Simulation summary

Q: What does GGA-PBEsol give for cubic BaSrZrSnO6 [#216] (+1.6% (001) biaxial strain, out-of-plane dimension fixed)?
A: The elastic strain energy is 7.968 meV per atom and the ⟨σ_∥⟩ (tension positive) is 5.745 GPa.

Task: estimate the GGA-PBEsol result for rhombohedral AuInSSe [#160].
Answer: DOS within ~0.2 eV of E_F 0.457 states/eV per atom and average band velocity magnitude at E_F 5.674 10⁵ m/s

Task: estimate the GGA-PBEsol result for 4H-Si [#194] (+3% (11-20) biaxial strain, out-of-plane dimension fixed).
Answer: harmonic mean of the directional hole effective masses 0.256 m_0, elastic strain energy 24.69 meV per atom and ⟨σ_∥⟩ (tension positive) 6.184 GPa
Experiment gives unstrained Si (phase not stated) a hole mass of 0.16 m_e (lowest hole mass).

Q: What does LDA give for hexagonal ZrMoN2 [#187] (+0.5% biaxial strain parallel to (0001))?
A: The DOS within ~0.2 eV of E_F is 0.555 states/eV per atom and the average band velocity magnitude at E_F is 2.741 10⁵ m/s.

Q: What does GGA-PBEsol give for alpha-Sn [Fd-3m]?
A: The mean atomic volume is 34.9 Å^3/atom.
Experiment gives it a volume of 34.19 Å³/atom (diffraction).

Q: What does GGA-PBEsol give for orthorhombic HfSnO4 [#65] (+1% biaxial strain parallel to (001))?
A: The lattice constant a is 6.842 Å, the b is 6.893 Å, the lattice parameter c is 3.175 Å, the crystallographic density D_x is 8.012 g/cc, the mean distance to the closest neighbouring atom is 2.076 Å and the shortest Sn–neighbor distance in the first coordination shell is 2.082 Å.

Q: What does GGA-PBEsol give for tetragonal Nb5Si3 [#140] (+1% biaxial strain parallel to (001))?
A: The lattice strain perpendicular to the (001) planes is -0.707 %.

Q: What does GGA-PBE give for B2SbP [P-4m2]?
A: The bulk elastic modulus is 122 GPa.

Task: estimate the r²SCAN result for monoclinic HgZn5Se6 [#6].
Answer: theoretical smallest direct gap 1.125 eV

Task: estimate the LDA+U result for rhombohedral CuFeZr2O6 [#146].
Answer: maximum atom-resolved spin moment 4.311 Bohr magnetons

Q: What does GGA-PBEsol give for tetragonal Rh2Ni3Al10 [#123] (+1.5% biaxial strain parallel to (001))?
A: The mean atomic volume is 15.9 Å^3/atom.

Task: estimate the MACE-MPA-0 (machine-learned potential) result for orthorhombic SrPbHf2O6 [#25] (-1.5% biaxial strain parallel to (001)).
Answer: elastic strain energy 5.854 meV per atom and ⟨σ_∥⟩ (tension positive) -4.270 GPa

Task: estimate the GGA-PBE result for MgCu2-type ScNi2 (+1% biaxial strain parallel to (001)).
Answer: DOS within ~0.2 eV of E_F 0.785 states/eV per atom, elastic strain energy 1.583 meV per atom and ⟨σ_∥⟩ (tension positive) 1.802 GPa

Task: estimate the GGA-PBEsol result for orthorhombic TaSiCSn [#25].
Answer: DOS within ~0.2 eV of E_F 0.526 states/eV per atom

Task: estimate the r²SCAN result for orthorhombic NbWCN [#25] (-1.5% biaxial strain parallel to (010)).
Answer: lowest ω_opt(Γ) (< 0 if imaginary) 209.4 cm^-1

Q: What does PET-OMat-S (machine-learned potential) give for monoclinic CoNi2GeSi2 [#6]?
A: The lowest ω_opt(Γ) (< 0 if imaginary) is 117.8 cm^-1.

Task: estimate the r²SCAN result for trigonal GePbCSn [#156] (remark: doubtful: it includes the strain energy of another functional's geometry).
Answer: enthalpy of formation 0.79 eV/atom

Q: What does PET-MAD-S 1.6 (machine-learned potential) give for orthorhombic Ge5Si [#44] (-2% uniaxial deformation along [100])?
A: The elastic strain energy is 3.140 meV per atom and the stress along the uniaxial loading direction (positive for tension) is -2.276 GPa.

Q: What does GGA-PBEsol give for tetragonal TlGaTe2 [#140]?
A: The enthalpy of formation is -0.04 eV/atom.

Task: estimate the RPBE result for rhombohedral ScIn2AlO6 [#146] (+1% uniaxial deformation along [0001]).
Answer: theoretical band gap 2.78 eV

Q: What does MACE-MPA-0+D3(BJ) (machine-learned potential) give for tetragonal ordered Sc0.5Al0.5N [#115]?
A: The enthalpy of formation is -1.53 eV/atom.

Task: estimate the RPBE result for rhombohedral CrFeO3 [#148].
Answer: maximum atom-resolved spin moment 3.869 Bohr magnetons

Task: estimate the HSE06 result for orthorhombic Pb2TiSnO6 [#25].
Answer: theoretical band gap 3.10 eV

Task: estimate the HSE06@PBE result for monoclinic In2GaAl3N6 [#8] (-2.25% biaxial strain parallel to (001)).
Answer: theoretical smallest direct gap 2.939 eV